Computed values

Experiment gives unstrained KSrCO3F (P-6m2) an optical gap of 6.36 eV (single crystal, UV transmission cut-off wavelength). At the PBE level, hexagonal KSrCO$_3$F (space group P$\bar{6}$m2, No. 187) (uniaxially strained by +1.5% along [0001]) shows a calculated minimum direct energy gap of 4.059 eV. According to LAK, Y2Al3BN6 (space group P3m1) has a calculated minimum direct energy gap of 2.535 eV. At the GW (G₀W₀@LDA) level, tetragonal KNaMg$_2$As$_2$ (space group P4mm, No. 99) shows a calculated minimum direct energy gap of 1.530 eV. According to r²SCAN+rVV10, monoclinic PbCdTe$_2$ (space group Cm, No. 8) has a calculated minimum direct energy gap of 1.353 eV. At the rSCAN level, Al6PAs5 (space group Pm) (-4.5% biaxial strain in the (001) plane) shows a calculated minimum direct energy gap of 1.250 eV. According to vdW-DF-cx, trigonal Zr$_2$S$_3$Se (space group P3m1, No. 156) has a calculated minimum direct energy gap of 1.012 eV. According to GW (G₀W₀@PBE), trigonal BaCa$_2$Sb$_2$ (space group P$\bar{3}$m1, No. 164) has a calculated minimum direct energy gap of 2.283 eV. According to LDA (VWN), MgZnNBr (space group R3m) (at 1 GPa) has a calculated minimum direct energy gap of 1.341 eV. When BaSnO3 (Pm-3m) is measured, the smallest direct gap is 3.5 eV (single crystal, onset of direct absorption, approximate, ellipsometry). At the PBE+SOC level, perovskite barium stannate shows a calculated minimum direct energy gap of 0.805 eV. According to r²SCAN, orthorhombic Y$_2$Se$_2$HI (space group Pmm2, No. 25) (ε$_{biax}$ = +3% in the (010) plane) has a calculated minimum direct energy gap of 0.751 eV. At the PBE+D3(BJ) level, rhombohedral In$_2$SeS (space group R3m, No. 160) (+2.25% biaxial strain in (0001), no Poisson relaxation) shows a calculated minimum direct energy gap of 0.216 eV. At the PBE0 level, hexagonal MoSSe (space group P6$_3$mc, No. 186) (ε$_{biax}$ = +1.6% in the (0001) plane) shows a calculated minimum direct energy gap of 2.718 eV. According to HSE06@PBE, tetragonal Ca$_2$WTeO$_8$ (space group I$\bar{4}$, No. 82) (ε$_{biax}$ = -3% in the (100) plane) has a calculated minimum direct energy gap of 4.763 eV. According to HSE06, tetragonal Bi$_2$ScAlO$_6$ (space group P4/mmm, No. 123) has a calculated minimum direct energy gap of 2.185 eV. At the PBE0@PBE level, LiC (space group Immm) (-2.25% biaxial strain in the (100) plane) shows a calculated minimum direct energy gap of 5.457 eV. According to PBE+D3(BJ), trigonal In$_3$GaSe$_2$S$_2$ (space group P3m1, No. 156) (ε$_{biax}$ = +3% in the (0001) plane) (remark: doubtful: the gap is so narrow that the bands may be crossed or inverted) has a calculated minimum direct energy gap of 0.183 eV. Experiment gives unstrained InAs (F-43m) a band gap of 0.36 eV. At the r²SCAN level, indium arsenide ([001], [110] shear strain component = +1.8%) shows a calculated minimum direct energy gap of 0.238 eV. According to HSE06@PBE, orthorhombic Na$_2$PtO$_3$ (space group Fddd, No. 70) (ε$_{biax}$ = -3% in the (001) plane) has a calculated minimum direct energy gap of 3.325 eV. According to r²SCANh, tetragonal GeSi$_5$ (space group I$\bar{4}$m2, No. 119) (ε$_{biax}$ = -0.5% in the (110) plane) has a calculated minimum direct energy gap of 1.185 eV. Experiment gives unstrained TiO2 (rutile, P42/mnm) a smallest direct gap of 3.2 eV. According to HSE06, rutile TiO2 (space group P42/mnm) (+1.5% biaxial strain in the (100) plane) has a calculated minimum direct energy gap of 3.326 eV. According to HSEsol, orthorhombic MgCd$_3$S$_4$ (space group Amm2, No. 38) has a calculated minimum direct energy gap of 2.369 eV. In the lab, unstrained Li3VO4 (Pmn21) shows an optical gap of 3.87 eV (single crystal, UV-visible transmission edge). According to B3LYP, Li3VO4 (space group Pnma) (+3% uniaxial strain along [001]) has a calculated minimum direct energy gap of 5.790 eV. At the PBE+D2 level, hexagonal AlGaN$_2$ (space group P$\bar{6}$m2, No. 187) shows a calculated minimum direct energy gap of 1.929 eV. According to HSE06@PBE, Bi2O2Se (space group I4/mmm) (-3% uniaxial strain along [001]) has a calculated minimum direct energy gap of 2.092 eV.